Simulation summary

With HSE06 with independent particles, we obtain for the manganese platinum oxide MnPtO4 (P21212, No. 18) (wavelength: 193) an absorption coefficient at 193 nm on HSE06's bands of 111.68 per μm and an electronic permittivity by independent particles on HSE06's bands of 7.67.
With HSE06 with independent particles, we obtain for karrooite (magnesium dititanate) (Cmcm, No. 63) (wavelength: 193) an absorption coefficient at 193 nm on HSE06's bands of 81.59 per μm, an electronic permittivity by independent particles on HSE06's bands of 4.14 and a Abbe number on HSE06's bands of 26.6.
With HSE06 with independent particles, we obtain for LaPdAuO4 (C2/c) (wavelength: 193) an absorption coefficient at 193 nm on HSE06's bands of 76.81 per μm and an electronic permittivity by independent particles on HSE06's bands of 5.71.
With HSE06 with independent particles, we obtain for TaON (I41md) (wavelength: 193) an absorption coefficient at 193 nm on HSE06's bands of 109.22 per μm, an electronic permittivity by independent particles on HSE06's bands of 5.76 and a Abbe number on HSE06's bands of 14.7.
Calculations on the thallium molybdenum fluoride Tl3MoF6 (C2/m, No. 12) (wavelength: 193) with HSE06 with independent particles yield an absorption coefficient at 193 nm on HSE06's bands of 73.47 per μm and an electronic permittivity by independent particles on HSE06's bands of 3.26.
With HSE06 with independent particles, we obtain for the bismuth titanium fluoride Bi8TiF6 (P1, No. 1) (wavelength: 193) an absorption coefficient at 193 nm on HSE06's bands of 110.62 per μm and an electronic permittivity by independent particles on HSE06's bands of 10.84.
Calculations on MoO3 (Pmc21) (wavelength: 193) with HSE06 with independent particles yield an absorption coefficient at 193 nm on HSE06's bands of 119.29 per μm, an electronic permittivity by independent particles on HSE06's bands of 5.13 and a Abbe number on HSE06's bands of 16.2. When MoO3 (Pnma) is measured, the electronic permittivity is 5.7.
With HSE06 with independent particles, we obtain for the lead iron osmium oxide Pb2FeOsO6 (R3, No. 146) (wavelength: 193) an absorption coefficient at 193 nm on HSE06's bands of 87.08 per μm and an electronic permittivity by independent particles on HSE06's bands of 6.82.
With HSE06 with independent particles, we obtain for Cu2BeGe2Si3As8 (P-4, No. 81) (wavelength: 193) an absorption coefficient at 193 nm on HSE06's bands of 168.44 per μm and an electronic permittivity by independent particles on HSE06's bands of 12.09.
Calculations on the magnesium mercury sulfide MgHg5S6 (C2, No. 5) (wavelength: 193) with HSE06 with independent particles yield an absorption coefficient at 193 nm on HSE06's bands of 112.90 per μm and an electronic permittivity by independent particles on HSE06's bands of 5.70.
With HSE06 with independent particles, we obtain for calcium titanate (R-3c, No. 167) (wavelength: 193) an absorption coefficient at 193 nm on HSE06's bands of 97.36 per μm, an electronic permittivity by independent particles on HSE06's bands of 4.61 and a Abbe number on HSE06's bands of 21.6. In experiments on CaTiO3 (perovskite, Pnma), the electronic permittivity is 6.3.
Calculations on zinc sulphide (Pa-3, No. 205) (wavelength: 193) with HSE06 with independent particles yield an absorption coefficient at 193 nm on HSE06's bands of 96.19 per μm and an electronic permittivity by independent particles on HSE06's bands of 5.88. As measured, ZnS (F-43m) has an electronic permittivity of 5.13.